| Crystal | Symmetry | Case | Theory | IP [eV] | experimental value |
|---|---|---|---|---|---|
| Al4P2AsSb | Cm | (010) surface, 8.1 Å film | DFT (PBE) | 5.34 | - |
| OZn (10-10) surface | - | 8.4 Å film | DFT (PBE) | 5.81 | ionisation energy = 8 eV ((10-10) face) |